Simulation summary

Q: What does GGA-PBEsol give for wurtzite ZnS (#186) (uniaxial [1-100] strain of -1.5%)?
A: The theoretical band-gap energy is 2.12 eV.
Measurements on unstrained ZnS (2H, P63mc) find a band gap of 3.91 eV (2 K, gap at Gamma).

Task: estimate the WC result for rhombohedral KScSe2 (#166) (cell parameters taken from KScS2).
Answer: theoretical band-gap energy 1.00 eV

Task: estimate the r²SCAN result for MnRuPdAl (F-43m) (on the lattice of MnRuNiAl).
Answer: theoretical band-gap energy 0.00 eV

Task: estimate the OFR2 result for tetragonal Au4Cr (#87) (remark: not the ground state).
Answer: theoretical band-gap energy 0.00 eV

Q: What does HSE06+D3(BJ) give for trigonal ordered Ge0.5Sn0.5S1.5Te0.5 (#156) (ε_biax = -0.5% in the (0001) plane)?
A: The theoretical band-gap energy is 0.00 eV.

Task: estimate the DD-PBE0 result for rhombohedral BeZn2S3 (#160).
Answer: theoretical band-gap energy 4.18 eV

Q: What does HLE17 give for tetragonal ordered ZnSe0.25S0.5Te0.25 (#82) (+2% equibiaxial strain in (100), other strain components zero)?
A: The theoretical band-gap energy is 2.23 eV.

Q: What does optB88-vdW give for triclinic Al6N2P2SbAs (#1)?
A: The theoretical band-gap energy is 0.00 eV.

Task: estimate the LDA result for Ba2AgCu (R3m) (-3% biaxial strain in the (11-20) plane, other dimensions held).
Answer: theoretical band-gap energy 0.00 eV

Task: estimate the HSE result for orthorhombic TiMo2Si6 (#21).
Answer: theoretical band-gap energy 0.00 eV

Task: estimate the r²SCAN result for ZrPtCoZn (I-4m2).
Answer: theoretical band-gap energy 0.00 eV

Task: estimate the B3PW91 result for orthorhombic Rb2TeS2 (#36) (ε_biax = +3% in the (001) plane).
Answer: theoretical band-gap energy 2.34 eV

Q: What does GGA-PBEsol give for tetragonal In2Mg (#140)?
A: The theoretical band-gap energy is 0.00 eV.

Q: What does HSE give for A-type La2O3?
A: The theoretical band-gap energy is 5.27 eV.
As measured, it has a band gap of 5.4 eV.

Task: estimate the HSE result for tetragonal BaYSe2F (#123) (ε_biax = -2% in the (001) plane).
Answer: theoretical band-gap energy 2.32 eV

Q: What does HISS give for Cd5SnS4Te2 (P3m1)?
A: The theoretical band-gap energy is 1.18 eV.

Task: estimate the HSEsol result for tetragonal Rh3P2 (#115).
Answer: theoretical band-gap energy 0.00 eV

Q: What does HSE give for orthorhombic Ti3MoIr2 (#65) (ε_biax = +0.5% in the (001) plane)?
A: The theoretical band-gap energy is 0.00 eV.

Task: estimate the BLYP result for orthorhombic YSc2In2N5 (#44).
Answer: theoretical band-gap energy 1.30 eV

Q: What does HSE give for tetragonal TaPd (#129) (ε_biax = -3% in the (001) plane)?
A: The theoretical band-gap energy is 0.00 eV.

Q: What does HISS give for trigonal TiHf2S4Se2 (#164)?
A: The theoretical band-gap energy is 1.01 eV.

Task: estimate the HSE result for rhombohedral Ca2PtBi3 (#155).
Answer: theoretical band-gap energy 0.00 eV

Q: What does PBEsol+DMFT give for monoclinic Ca5VO6 (#12) (uniaxial [010] strain of -2%) (remark: not the ground state)?
A: The theoretical band-gap energy is 3.44 eV.

Task: estimate the r²SCAN result for Ca2Pt5AuAl4 (Cmmm) (+1.5% uniaxial strain along [001]).
Answer: theoretical band-gap energy 0.00 eV

Q: What does M05-2X give for TaGaSeCl4 (C2) (-3% uniaxial strain along [100], other dimensions held)?
A: The theoretical band-gap energy is 4.65 eV.

Task: estimate the r2SCAN+D3(BJ) result for monoclinic ordered K0.5Rb0.5TlO (#8) (ε_biax = -1.6% in the (010) plane).
Answer: theoretical band-gap energy 1.56 eV

Q: What does rev-vdW-DF2 give for CaLa2PtAl3Ge2 (Amm2)?
A: The theoretical band-gap energy is 0.00 eV.

Task: estimate the HSE result for tetragonal In2Ga5Sb7 (#119).
Answer: theoretical band-gap energy 0.49 eV

Q: What does r²SCAN give for triclinic Ba2Ra4As3I3 (#2)?
A: The theoretical band-gap energy is 1.54 eV.

Q: What does vdW-DF2 give for tetragonal ordered In0.75Ga0.25As (#115) (cell parameters taken from In3GaSb4)?
A: The theoretical band-gap energy is 0.00 eV.
Experiment gives unstrained In0.75Ga0.25As (alloy, F-43m) a band gap of 0.57 eV (12 K, band-to-band photoluminescence peak).

Task: estimate the r²SCAN result for tetragonal Ag2CoSiO4 (#121).
Answer: theoretical band-gap energy 0.00 eV

Q: What does HSE03 give for hexagonal La3CuAl3Si2 (#189)?
A: The theoretical band-gap energy is 0.00 eV.